Simulation summary

Crystal	Space group	Case	experimental value	Functional	Volume [Å3/atom]
orthorhombic Sc2S5	No. 44	-	-	r2SCAN+rVV10	20
orthorhombic NbMg2N3	No. 70	-	-	DFT (r2SCAN)	10
cubic Mo2NiO7	No. 205	-	-	r2SCAN+U+rVV10	17
NaSi2N3	Cmc21	-	volume 10.59 Å³/atom (293 K, diffraction)	hybrid DFT (HSE06)	11
rhombohedral VCr3Mg2Te8	No. 166	-	-	r2SCAN+rVV10	28
orthorhombic Hf4ScAuBa6O18	No. 71	-	-	DFT (r2SCAN)	14
monoclinic Mo2ThInN5	No. 6	-	-	DFT (r2SCAN)	13
orthorhombic FeCuY2O5	No. 62	-	-	r2SCAN+U	14
trigonal Mo7Se20	No. 143	-	-	r2SCAN+rVV10	25
orthorhombic Al5NiMg	No. 63	-	-	DFT (r2SCAN)	16
tetragonal TcNdAsO	No. 129	-	-	DFT (r2SCAN)	18
orthorhombic MoInZnO4	No. 74	-	-	r2SCAN+U	12
monoclinic FeMnHoSiC	No. 12	-	-	DFT (r2SCAN)	14
tetragonal copper(II) telluride	No. 129	spin-paired calculation	CuTe (Pmmn): volume 22.45 Å³/atom (diffraction)	r2SCAN+rVV10	23
trigonal Co3Si5	No. 164	-	-	DFT (r2SCAN)	12
monoclinic In3Cu5	No. 6	-	-	DFT (r2SCAN)	16